Computed values

Formula, Symmetry, Case, Theory, Remark, Theoretical E_gap [eV], experiment
trigonal Y2O2S, "P-3m1, no. 164", on the lattice of Bi2O2S, vdW-DF-cx, -, 2.6, unstrained Y2O2S (P-3m1): band gap = 4.6 eV
SnGe4Si, Imm2, at 1.5 GPa, r²SCAN, -, 0.3, -
orthorhombic Ba2MgP2, "Cmc2_1, no. 36", -, DD-r²SCANH, -, 1.9, -
orthorhombic InBiO4, "Cmmm, no. 65", +1.5% biaxial strain in the (001) plane, HISS, -, 2.1, -
Zr3C, Immm, -, r²SCAN+rVV10, -, 0.0, -
rhombohedral B6P, "R-3m, no. 166", at 10 GPa, DFT-LDA, -, 2.4, "B6P (rhombohedral, R-3m) at ambient pressure: band gap = 3.4 eV (298 K, indirect)"
monoclinic La4Al3PtGe4, "C2, no. 5", -, HSE, -, 0.0, -
AgGaGeSe4, I-4, +1.2% uniaxial strain along [100], GW (G₀W₀@HSE06), -, 2.6, "unstrained Ag0.5Ga0.5Ge0.5Se2 (alloy, I-42d): band gap = 1.86 eV"
tetragonal BeCu2SnTe4, "I-4, no. 82", -, HISS+SOC, -, 1.0, -
tetragonal BaAg2Sn2, "I4/mmm, no. 139", -0.75% biaxial strain in the (100) plane, HSE, -, 0.0, -
cubic SrBaAgBi, "F-43m, no. 216", on the lattice of SrCaAgBi, HSE, doubtful: the gap is so narrow that the bands may be crossed or inverted, 0.1, -
tetragonal Pb2CuO2F2, "I4/mmm, no. 139", -, vdW-DF2, -, 0.0, -
orthorhombic Hf4ON, "Cmmm, no. 65", on the lattice of Hf4CN, HISS+SOC, -, 0.0, -
orthorhombic ordered Mg0.75Hg0.25S0.25Se0.75, "Amm2, no. 38", -, evGW0@PBEsol, -, 2.4, -
cubic SrCaAuBi, "F-43m, no. 216", -, PBE0, -, 0.9, -
geikielite (MgTiO3), "R-3, no. 148", -, DSH, -, 6.5, band gap = 3.7 eV (298 K)
monoclinic WTiSn2S8, "C2/m, no. 12", -, HSEsol, -, 0.0, -
tetragonal ordered BeSn0.5Si0.5As2, "I-4, no. 82", -, r²SCAN+rVV10, -, 0.9, -
rhombohedral Li4AgI5, "R3m, no. 160", -, GGA-PBEsol, -, 2.4, -
Nb3CN2, Cm, -, BLYP, -, 0.0, -
orthorhombic Ba3SiO, "Imma, no. 74", at 4.5 GPa, r²SCANh, -, 0.4, "Ba3SiO (orthorhombic inverse perovskite, Pnma) at ambient pressure: band gap = 0.62 eV (ceramic, 300 K, diffuse reflectance)"
monoclinic AlBN2, "Pm, no. 6", +2.4% biaxial strain in the (100) plane, LMBJ, -, 2.6, -
trigonal SnPtS3Se, "P3m1, no. 156", -, vdW-DF2, -, 0.5, -
tetragonal CaAgZnSi2, "I-4m2, no. 119", -1.5% biaxial strain in the (001) plane, OFR2, -, 0.0, -
monoclinic BiSbSeTe2, "P2/m, no. 10", -, DFT-LDA, -, 0.0, -
rhombohedral Au2In3Sb, "R3m, no. 160", -, mBEEF, -, 0.0, -
trigonal Cs2PuCl6, "P-3m1, no. 164", -, HSE, -, 3.0, -
monoclinic ordered In0.75Ga0.25Te0.5Se0.25S0.25, "Cm, no. 8", +2.25% shear strain between [001] and [010], HSE06+D3(BJ), -, 1.1, -
rhombohedral ordered HgSe0.8Te0.2, "R3m, no. 160", -, r²SCAN+SOC, -, 0.0, -
monoclinic In3YSb2Te6, "Cm, no. 8", -, DFT-LDA, -, 0.5, -
WRuAl2, Ama2, on the lattice of WRuIr2, mTASK, -, 0.0, -
monoclinic SiH4, "C2/c, no. 15", at 8 GPa, rMGGAC, -, 4.1, -